DFT results

* NaRhF6 in R-3, -0.8% biaxial strain in the (0001) plane: DFT (r2SCAN) density of states within about 0.2 eV of the Fermi energy 0.685 states/eV per atom, spin polarization near the Fermi level -100 %, maximum site-projected spin moment 1.099 μB
* YTlGeI6 in P312: DFT-LDA ΔH_f -1.22 eV atom⁻¹
* KHI2 in I4/mcm: sX-LDA lowest optical phonon frequency at Γ (imaginary shown as negative) 28.55 1/cm
* Fr2GeCl4 in I4/mmm: hybrid DFT (HSE06) crystallographic density D_x 4.355 g cm⁻³, ⟨d_NN⟩ 2.939 Å, unit cell dimension a 5.349 Å, c-axis lattice parameter 17.60 Å, average distance from the Ge site to its 6 nearest neighbors 2.674 Å
* rhodium gold germanide Rh2AuGe in P4/mmm: DFT (r2SCAN) volume 14.9 Å3/atom
* cadmium zinc telluride CdZn2Te3 in Cc: MN15-L harmonic average of the effective mass of holes over crystal directions 0.224 m0
* barium nickel titanium oxide BaNi2Ti2O7 in I4/mmm: DFT (PBEsol) (remark: not the ground state) density of states within about 0.4 eV of the Fermi energy 0.203 states/eV per atom, spin polarization near the Fermi level 1.40 %, maximum site-projected spin moment 1.428 μB
* infinite-layer CaCuO2, (110) plane strained biaxially by +1.6%, remaining dimensions unchanged: DFT (PBEsol) density of states within about 0.2 eV of the Fermi energy 0.178 states/eV per atom, mean carrier speed at the Fermi energy 6.654 10⁵ m/s, isotropically averaged Drude plasma energy 4.281 eV, direction-averaged ρλ 18.68 10⁻¹⁶ Ω m², strain energy E_s 5.468 meV/atom, mean in-plane normal stress in the tension-positive convention 4.614 GPa
* lanthanum scandium germanide La2ScGe2 in Immm: DFT (PBEsol) calculated band-gap energy 0.00 eV
* MgHgSeTe in P3m1: hybrid DFT (HSE06) electron effective mass m* 0.08 m0
* Ru-Pt-Zn-Al compound RuPtZnAl in F-43m: hybrid DFT (HSE06) calculated band-gap energy 0.00 eV
* cadmium antimonide Cd3Sb2 in P-3m1: DFT (PBEsol) (remark: without LO-TO splitting) top zone-centre optical mode 118 1/cm
* TlAlPAs in R3m: DFT (r2SCAN) harmonic average of the effective mass of holes over crystal directions 0.112 m0
* LiInSi2O6 in C222: DFT (PBEsol) volume 14.4 Å3/atom [experimental value: LiInSi2O6 (C2/c): volume 11.19 Å³/atom (diffraction)]
* ordered Si0.5Ge0.5 in Iba2: Tersoff (force field) volume 19.6 Å3/atom
* cesium zinc oxide Cs2ZnO2 in Ibam: hybrid DFT (HSE06) calculated band-gap energy 3.41 eV